Computed values

In experiments on Ag (Fm-3m) at ambient pressure, the density is 10.5 g/cm³ (bulk). In experiments on Ag (fcc, Fm-3m), a = 4.09 Å (in calcined multiphase oxide composite powder, XRD Rietveld refinement). At the PBEsol level, silver (under an applied pressure of 6 GPa) shows a lattice parameter along the a axis of 3.993 Å, a crystal density of 11.26 g/cm³, a mean NN distance of 2.823 Å, a shortest center-to-vertex distance in the Ag coordination polyhedron of 2.823 Å, a longest Ag–X distance (X = first-shell neighbor) of 2.823 Å and a (V − V0)/V0 of -4.355 %.
At the PBEsol level, MgPbSSe in P3m1 shows a hole effective mass (harmonic mean over directions) of 0.589 mₑ.
Experimentally, PtTe2 (P-3m1) has a volume of 24.43 Å³/atom (diffraction). At the r2SCAN+rVV10 level, platinum ditelluride in P3̄m1 shows a volume of 25.0 Å^3/atom.
According to PBE, Ga4Al4P7Sb in Pm has a calculated Eg (direct) of 0.592 eV.
At the r2SCAN level, 14H-silicon carbide (-1.6% [11̄00] uniaxial strain) shows a mean transverse normal strain of 0.227 %.
According to PET-OMat-S (machine-learned potential), an isolated sheet of ordered Hf₀.₅Ti₀.₅SSe (biaxial strain ε∥ = +0.8%) has an energy relative to the unstrained structure of 1.274 meV/atom and a mean in-plane 2D stress (positive = tensile) of 0.661 N/m.
At the MACE-MPA-0 (machine-learned potential) level, CaZn₃O₄ in I4̄2m shows an arithmetic mean of the Voigt and Reuss shear moduli of 28.62 GPa, an E_Hill of 78.91 GPa, an elastic constant C11 of 133.0 GPa, an elastic constant C12 of 98.50 GPa, an elastic constant C13 of 98.15 GPa and an elastic constant C33 of 121.5 GPa.
At the r2SCAN level, TaSi₄C₅ in P3m1 (under biaxial strain of -1.5% in the (0001) plane) shows a lattice parameter along the a axis of 3.091 Å, a length of lattice vector c of 13.14 Å, a crystal density of 5.396 g/cm³, a mean NN distance of 1.895 Å, a shortest center-to-vertex distance in the Ta coordination polyhedron of 2.024 Å and a longest Ta–X distance (X = first-shell neighbor) of 2.164 Å.
At the PBEsol level, cubic rubidium germanium iodide (cell parameters taken from CsGeI₃) (remark: doubtful: the gap is so narrow that the bands may be inverted) shows an effective mass of electrons of 0.06 mₑ.
At the MACE-MPA-0 (machine-learned potential) level, zinc-blende Si₀.₅Ge₀.₅ shows an arithmetic mean of the Voigt and Reuss shear moduli of 42.90 GPa, an E_Hill of 108.1 GPa, an elastic constant C11 of 115.4 GPa, an elastic constant C12 of 55.10 GPa, an elastic constant C44 of 54.33 GPa and an isotropic Poisson ratio (VRH) of 0.260.
At the PET-MAD-S 1.6 (machine-learned potential) level, Pt₁₀In₂CS in Pmmm (under an applied pressure of 3 GPa) (remark: doubtful: it relaxed to a cell whose proportions differ from the given one's by over 8%) shows a volume of 15.1 Å^3/atom.
According to GFN1-xTB (tight binding), RuCo2NiSi8 in P2/m (-1.2% biaxial strain in the (100) plane) has an energy relative to the unstrained structure of 1.729 meV/atom and an average in-plane stress (σxx + σyy)/2 (tensile > 0) of -1.351 GPa.
At the PBE level, ordered Hf₀.₅Ti₀.₅Si in Pmc2₁ (under biaxial strain of +1% in the (001) plane) shows a lattice parameter along the a axis of 3.757 Å, a cell length b of 5.196 Å, a length of lattice vector c of 6.697 Å, a crystal density of 7.178 g/cm³, a mean NN distance of 2.553 Å and a shortest center-to-vertex distance in the Ti coordination polyhedron of 2.658 Å.
At the r2SCAN level, B2 TmMg in Pm-3m shows a net magnetization of 0.77 μB per atom.
At the r2SCAN level, ReNiP in Pnma (cell parameters taken from MnNiP) shows a density of states within about 0.4 eV of the Fermi energy of 0.630 states/eV per atom.
At the PBE level, ordered CuGa₀.₅Al₀.₅Se₂ in I4̄ (+3% [100] uniaxial strain) shows a hole effective mass (harmonic mean over directions) of 0.205 mₑ.
Experimentally, unstrained GdCu5 (P6/mmm) has a volume of 15.02 Å³/atom (diffraction). At the r2SCAN level, hexagonal GdCu₅ (under biaxial strain of -1% in the (0001) plane) shows a volume of 14.5 Å^3/atom.
According to r2SCAN, perovskite cesium cadmium fluoride (remark: doubtful) has a hole effective mass (harmonic mean over directions) of 0.987 mₑ.
According to PBE, LaYCo₄P₄ in C2/m (under biaxial strain of +2% in the (001) plane) has a net magnetization of 0.31 μB per atom.
According to LDA, an isolated sheet of TeMoO₆ (remark: doubtful) has a work function Φ of 9.38 eV.
According to PBEsol, Ru₂Co₃Ni₃ in P4mm (cell parameters taken from Fe₂Co₃Ni₃) has a density of states within about 0.2 eV of the Fermi energy of 1.548 states/eV per atom, a degree of spin polarisation around EF of -6.12 % and a largest single-site spin moment (m_max) of 0.935 μ_B.
At the r2SCAN level, Sr₂TiSi₂O₈ in P4bm (remark: doubtful: it includes the strain energy of another functional's geometry) shows a formation energy per atom of -3.28 eV/atom.
According to vdW-DF-cx, TaMoN₂ in Imm2 has a calculated band gap of 0.00 eV.
According to PBEsol, Al2AsP in R3m (remark: without LO-TO splitting) has a highest-frequency Γ mode without LO–TO splitting of 439 cm⁻¹.